Experimentally, CdTe (F-43m) has a highest zone-centre phonon of 141 cm⁻¹ (Raman scattering). With r2SCAN meta-GGA, we obtain for cinnabar CdTe (space group P3121) (remark: without LO-TO splitting) a highest-frequency Γ mode without LO–TO splitting of 162 1/cm. When Cs2ZrCl6 (Fm-3m) is measured, the formation enthalpy is -1992 kJ/mol (298 K). Calculations on Cs2ZrCl6 (space group P-3m1) with DFT-LDA yield a heat of formation of -2.43 eV per atom. Calculations on Rb2MgI3Cl (space group Immm) with r2SCAN+D3(BJ) yield a lowest q = 0 optical phonon frequency ν_opt (minus sign if imaginary) of 29.78 1/cm, an average electronic part of the relative permittivity of 3.079 and a n_avg (long-wavelength limit, mean over directions) of 1.755. With HISS+SOC, we obtain for Ir3PtGa4 (space group P4/mmm) a DOS within ~0.2 eV of EF of 0.157 states/eV per atom. With r2SCAN meta-GGA, we obtain for LiLa2AuO2Te2 (space group P-4m2) a harmonic average of the effective mass of holes over crystal directions of 0.434 m_0. Calculations on In2Ga3P3S3 (space group Pmm2) with DFT (PBEsol) yield a harmonic average of the effective mass of holes over crystal directions of 0.785 m_0, a polycrystalline shear modulus in the Voigt-Reuss-Hill approximation of 24.10 GPa, an E_VRH of 61.76 GPa, a Voigt-Reuss-Hill Poisson ratio ν_VRH of 0.281 and a longitudinal sound speed in the polycrystalline material of 4.364 km s⁻¹. With DFT-LDA, we obtain for CaNi4O8 (space group R-3m) ((0001) biaxial strain, ε = +1%) a theoretical band gap of 0.00 eV. Calculations on YSeCl (space group F-43m) (fixed LaSeCl cell) with evGW@r2SCAN yield a theoretical minimum direct band gap of 4.477 eV and a median ħω of optical transitions of 7.342 eV. Calculations on Sc2CrAuC (space group P4/mmm) (at p = 4 GPa) with r2SCAN meta-GGA yield a unit-cell parameter a of 4.520 Å, a unit-cell edge length c of 3.830 Å, a density ρ of 7.449 g/cm³, an average nearest-neighbour interatomic distance of 2.262 Å and a mean bond length between the Cr site and its 2 nearest neighbours of 1.915 Å. Calculations on AgNiTe2 (space group R-3m) with AM05 yield a DOS within ~0.2 eV of EF of 0.573 states/eV per atom and a Fermi velocity averaged over the Fermi surface of 6.257 10⁵ m/s. With r2SCAN+SOC, we obtain for Zr2AgAl (space group P4/mmm) (+1% [110] uniaxial strain) a V/N of 19.4 Å³/atom. With HSE06 hybrid DFT, we obtain for ZrIrCoAl (space group F-43m) ((001) biaxial strain, ε = +2.4%) a V/N of 15.6 Å³/atom. With r2SCAN meta-GGA, we obtain for ordered In0.5Al0.5Sb (space group R3m) (+0.8% [11-20] uniaxial strain) a V/N of 32.4 Å³/atom. Calculations on Mo2N (space group P-31m) (fixed Ta2N cell) with r2SCAN meta-GGA (remark: without LO-TO splitting) yield a highest-frequency Γ mode without LO–TO splitting of 509 1/cm. Calculations on CsRbCdZrO4 (space group I-4) with r2SCAN+D3(BJ) yield a V/N of 20.8 Å³/atom. With BEEF-vdW, we obtain for TiZrSSe3 (space group P3m1) (fixed TiPtSSe3 cell) (remark: doubtful: it relaxed to a cell whose proportions differ from the given one's by over 8%) a DOS within ~0.2 eV of EF of 0.167 states/eV per atom. With MS2, we obtain for NbVB4 (space group Pmmm) (1 + 1 superlattice) a V/N of 8.5 Å³/atom. Calculations on Sc3Pb (space group Pm-3m) with DFT (PBEsol) yield a lowest q = 0 optical phonon frequency ν_opt (minus sign if imaginary) of 127.3 1/cm. Calculations on Cs3H2I (space group P-3m1) with DFT (PBEsol) yield a total (electronic + ionic) dielectric constant of 8.3. In the lab, unstrained LiH (Fm-3m) shows a refractive index of 1.9 (prism indices at 436-589 nm extrapolated to infinite wavelength). In the lab, unstrained LiH (NaCl type, Fm-3m) shows an electronic permittivity of 3.6 (infrared reflectivity oscillator fit). Calculations on LiH (space group R3m) ((0001) biaxial strain, ε = -4.5%) with r2SCAN meta-GGA yield a lowest q = 0 optical phonon frequency ν_opt (minus sign if imaginary) of 242.3 1/cm, an average electronic part of the relative permittivity of 3.842, a n_avg (long-wavelength limit, mean over directions) of 1.960 and a ne − no of 0.035. Calculations on spinel Ni2GeO4 (at p = 8 GPa) with DFT (PBEsol) yield a lowest q = 0 optical phonon frequency ν_opt (minus sign if imaginary) of 167.0 1/cm. With DFT (PBEsol), we obtain for Rb2HgZnF6 (space group Fm-3m) a total (electronic + ionic) dielectric constant of 11.9. With r2SCAN meta-GGA, we obtain for KBiSeTe (space group R3m) a lowest q = 0 optical phonon frequency ν_opt (minus sign if imaginary) of 59.42 1/cm, a direction-averaged lattice contribution to the thermal conductivity at room temperature of 1.275 W m-1 K-1, a lattice thermal conductivity perpendicular to the c axis at room temperature of 1.443 W m-1 K-1, a c-axis lattice thermal conductivity at room temperature of 0.939 W m-1 K-1 and an isotropic average of the lattice thermal conductivity tensor at room temperature in the absence of isotopic disorder of 1.279 W m-1 K-1. Calculations on PbCd2S3 (space group Imm2) (+4.5% [001] uniaxial strain) with DFT (PBEsol) yield a lowest q = 0 optical phonon frequency ν_opt (minus sign if imaginary) of 24.33 1/cm, an average electronic part of the relative permittivity of 6.603 and a n_avg (long-wavelength limit, mean over directions) of 2.570. Calculations on Tl4Au4Se2TeS (space group Imm2) with DFT-LDA yield a V/N of 26.3 Å³/atom. Calculations on KBC (space group P6_3/mmc) with TASK yield a theoretical band gap of 0.75 eV. With DFT (PBEsol), we obtain for AgAl5 (space group P2/m) a theoretical band gap of 0.00 eV. With HISS, we obtain for CoRuPd4Al6 (space group I4/mmm) a polycrystalline shear modulus in the Voigt-Reuss-Hill approximation of 89.61 GPa, an E_VRH of 230.8 GPa, a Voigt-Reuss-Hill Poisson ratio ν_VRH of 0.288, a longitudinal sound speed in the polycrystalline material of 6.250 km s⁻¹, a transverse acoustic velocity vT in polycrystalline form of 3.413 km s⁻¹ and a θD from the mean sound velocity of 476.6 K. Calculations on ordered TiIn0.5Ga0.5 (space group P4/mmm) with RPA@r2SCAN yield a heat of formation of -0.37 eV per atom. Experimentally, BiB3O6 (C2) has a bulk modulus of 38 GPa (high-pressure powder XRD). Calculations on α-BiB3O6 (space group C2) with DFT (PBEsol) yield a B0 of 45 GPa. Calculations on MgCdZn2TeSe3 (space group Cm) ([010], [001] shear strain component = +2.25%) with DFT (PBEsol) (remark: doubtful) yield a total (electronic + ionic) dielectric constant of 10.1. With SCAN+rVV10, we obtain for V3W5 (space group P4/mmm) a V/N of 14.6 Å³/atom.